Within PET-OMAD-S (machine-learned potential), TaZrCN in P3m1 is found to have an average volume per atom of 11.3 Å3/atom.
Co₂CdSiO₆ in P3̄m1 was studied in PBEsol, where its average volume per atom equals 9.9 Å3/atom.
SnSi₂O₆ in C2 was studied in MACE-MPA-0+D3(BJ) (machine-learned potential), where its average volume per atom equals 14.1 Å3/atom.
W3Mo2Si10 in Fmmm was studied in PBEsol, where its average volume per atom equals 13.3 Å3/atom.
Co2Ni2Cu in R3m (+0.75% biaxial strain in the (0001) plane) was studied in EAM (force field), where its average volume per atom equals 11.3 Å3/atom.
Zn₃SiSe in P3m1 was studied in LDA, where its average volume per atom equals 18.6 Å3/atom.
Within PBEsol, alpha-MgH2 in P42/mnm is found to have an average volume per atom of 10.0 Å3/atom. In experiments on MgH2 (P42/mnm), the volume is 10.27 Å³/atom (diffraction).
Within PET-OMAD-S (machine-learned potential), PbSi₅N₈ in Pm is found to have an average volume per atom of 11.4 Å3/atom.